DFT results

crystal, symmetry, case, functional, remark, theoretical band-gap energy [eV], expt.
orthorhombic ScGaTe3, Cmc2_1, -, HSE06, -, 0.91, -
ZnWO4, P2/c, -, GW (G0W0@HSE06), -, 4.86, -
wurtzite-derived Zn2PN3, -, -, r2SCAN, -, 3.12, "band gap 3.7 eV (powder, diffuse reflectance)"
tetragonal Y4ZnSe3, I4/mmm, -, r2SCAN, -, 0.00, -
tetragonal Ca2MnF6, P4_2/mnm, -, r2SCAN+U, -, 4.26, -
orthorhombic Ba(OCN)I, Pnma, -, r2SCAN, -, 5.09, -
cubic Gd2O3, Ia-3, -, r2SCAN, -, 3.91, band gap 5.6 eV
Y4Al2O, I4/mmm, -, r2SCAN, -, 0.00, -
BaGe2O5, Cmce, -, HSE06, -, 3.91, -
hexagonal Na2Te2, P6_3/mmc, -, HSE06, -, 1.00, -
triclinic NdBO3, -, -, HSE06, 4f levels left out, 6.79, -
wolframite-type ScTaO4, -, -, evGW0, -, 6.66, -
tetragonal Cu2MnI4, I-42m, -, HSE06, -, 3.28, -
cubic ordered Ge0.75Si0.25Te, Pm-3m, -, HSE06, -, 0.00, -
cubic Y2O3, Ia-3, -, r2SCAN, -, 4.67, band gap 5.6 eV (approximate)
orthorhombic BiSbTe, Pnma, -, HSEsol, -, 0.00, -
orthorhombic AlSbSe3, Pmc2_1, -, HSE06+D3, -, 1.85, -
monoclinic AgZnInTe3, Cm, -, HSE06, -, 1.02, -
1T-ZrSe2, -, -, an optimally tuned hybrid with spin-orbit coupling, -, 0.91, band gap 1.2 eV (1T)
rhombohedral NaSrBr3, R-3, -, HSE06, -, 5.63, -
Sc5Ni2Bi, I4/mcm, no spin, r2SCAN, -, 0.00, -
MgAl4O7, C2/c, -, r2SCAN, -, 5.12, -
orthorhombic Mg2GaPN4, Pmn2_1, -, HSE06, -, 4.09, -
ZB InAs, -, -, r2SCAN+rVV10, -, 0.13, band gap 0.36 eV (zinc blende)